DFT results

At the HISS level, Ta2TiMoSi4 (Pmm2) (uniaxially strained by -1% along [010]) shows a calculated energy band gap of 0.00 eV.
At the HSE06 level, BaSrCo4C4 (I422) shows a calculated energy band gap of 0.00 eV.
According to HSE06, MnCoB2 (Pmc21) (under an applied pressure of 6 GPa) (remark: doubtful: the cell isn't fully relaxed) has a near-Fermi-level density of states (DOS, window half-width ≈ 0.2 eV) of 0.231 states/eV per atom, a spin polarization P close to the Fermi level of -19.30 % and a maximum spin magnetic moment on a single atom of 3.324 μ_B.
At the HSE06 level, Ba2Sc2O5 (C2/m) (on the lattice of Sr2Sc2O5) shows a calculated minimum direct energy gap of 5.058 eV.
At the r²SCAN+D4 level, GaBN2 (P-6m2) (under an applied pressure of 1 GPa) (remark: doubtful) shows a harmonic mean of the directional hole effective masses of 0.512 m_e.
According to PBEsol, NaAg3HfTe4 (P-43m) (+2.4% uniaxial strain along [001], other dimensions held) has a harmonic mean of the directional hole effective masses of 0.477 m_e, an E_strained − E_unstrained of 2.255 meV per atom and a σ (uniaxial, tension positive) of 1.071 GPa.
At the PBEsol level, Mg2Pt9Au (P4/mmm) shows a near-Fermi-level density of states (DOS, window half-width ≈ 0.4 eV) of 0.771 states/eV per atom, a polycrystalline shear modulus in the Voigt-Reuss-Hill approximation of 75.90 GPa, an isotropic Young's modulus in the Voigt–Reuss–Hill (VRH) scheme of 204.8 GPa, an elastic stiffness constant C11 of 295.1 GPa, an elastic stiffness constant C12 of 197.7 GPa and an elastic stiffness constant C13 of 188.9 GPa.
At the mBEEF level, W2ReSSe5 (Cm) ((001) plane strained biaxially by +1.5%) shows a near-Fermi-level density of states (DOS, window half-width ≈ 0.2 eV) of 0.502 states/eV per atom.
According to PBEsol, CoNi3 (I4/mmm) has an a-axis length of 3.451 angstrom, a lattice constant c of 6.965 angstrom, a D_calc of 9.407 g/cm^3 and a mean NN distance of 2.440 angstrom.
At the PET-OMat-S (machine-learned potential) level, Zr2Ni2Cu (C2/c) (remark: without LO-TO splitting) shows a highest-frequency Γ mode without LO–TO splitting of 278 cm^-1.
According to PBEsol, V2CoIrSi2 (P-4m2) (uniaxially strained by -2% along [110]) has an E_strained − E_unstrained of 3.796 meV per atom and a σ (uniaxial, tension positive) of -4.257 GPa.
At the r2SCAN level, WPd2Ag (P4/mmm) (under an applied pressure of 16 GPa) shows a volume of 14.8 A^3/atom.
At the PET-OMat-S (machine-learned potential) level, Mg2Hg2ZnSe5 (R3m) shows a volume of 27.8 A^3/atom.
According to r2SCAN, Na2CaGe (Fm-3m) has a D_calc of 2.776 g/cm^3, a mean NN distance of 3.135 angstrom, an a-axis length of 7.241 angstrom and an avg. NN distance at the Na site (8 neighbors) of 3.135 angstrom.
At the r²SCAN+D3(BJ) level, In2Ga2SSe5 (Cm) shows a calculated minimum direct energy gap of 0.689 eV.
According to HSE06, C4H7BrINTe2 (Cc) has a shortest bond length from I to its first coordination sphere of 2.756 angstrom and a longest I bond length in the first coordination shell of 3.474 angstrom.
At the BEEF-vdW level, TaPt6Pb (Amm2) (remark: doubtful: it includes the strain energy of another functional's geometry) shows a ΔE_f of -0.34 eV per atom.
According to B3LYP, chalcopyrite CdSnP2 (I-42d) has a calculated energy band gap of 1.42 eV. Experiment gives it a band gap of 1.17 eV (chalcopyrite, direct, lowest interband transition A).
According to r²SCAN+D4, PN2Cl5 (P1) (at 1.5 GPa) has a calculated energy band gap of 3.28 eV.
At the rev-vdW-DF2 level, TaW2ReS8 (Cm) (uniaxially strained by +1% along [001]) shows a volume of 18.0 A^3/atom.
According to HSE06+D3, CO2 (Pnma) (under an applied pressure of 2 GPa) has a b of 4.986 angstrom, a lattice constant c of 3.570 angstrom, a D_calc of 1.882 g/cm^3, a mean NN distance of 1.161 angstrom, a shortest bond length from O to its first coordination sphere of 1.161 angstrom and a longest O bond length in the first coordination shell of 1.161 angstrom. Experimentally, CO2 (dry ice, Pa-3) at ambient pressure has a density of 1560 kg/m³.
At the PBEsol level, TiMo6Cr (Cmmm) shows a Debye temperature from elastic constants of 465.0 K.
According to HSE06, Sc2Cu2GeSiSb2 (P-4m2) has an elastic stiffness constant C33 of 97.17 GPa, an elastic stiffness constant C44 of 52.49 GPa, a Poisson's ratio ν_H in the Hill approximation of 0.286, a polycrystalline longitudinal sound velocity of 4.720 km s⁻¹, a transverse elastic wave velocity in the polycrystal of 2.583 km s⁻¹ and a Debye temperature from elastic constants of 324.9 K.
According to LAK, GePb8C3 (P3m1) (+1% biaxial strain in the (0001) plane, other dimensions held) has a near-Fermi-level density of states (DOS, window half-width ≈ 0.4 eV) of 0.389 states/eV per atom.
According to PBEsol, beta-MoSi2 (P6222) (uniaxially strained by +3% along [0001]) has a volume of 13.4 A^3/atom. In the lab, unstrained MoSi2 (I4/mmm) shows a volume of 13.42 Å³/atom (diffraction).
According to PBEsol, Pb2Hg2S3Te (R3m) has a calculated minimum direct energy gap of 0.390 eV.
According to r2SCAN, Ti4RuFe3 (P4/mmm) has a volume of 13.2 A^3/atom.
According to vdW-DF-cx, Ge4SnO5 (I4) (remark: doubtful: it includes the strain energy of another functional's geometry) has a ΔE_f of -1.01 eV per atom.
At the r2SCAN level, Al3Sc2In2N7 (I4/mmm) shows a volume of 10.6 A^3/atom.
According to MS0, HfO3 (Cmcm) ((010) plane strained biaxially by +1%) has a median optical transition energy of 9.950 eV.
According to vdW-DF2, Mo3Au (Pm-3n) has a volume of 17.3 A^3/atom.
At the PBEsol level, CsTaCl6 (F-43m) shows a static dielectric constant κ of 5.1.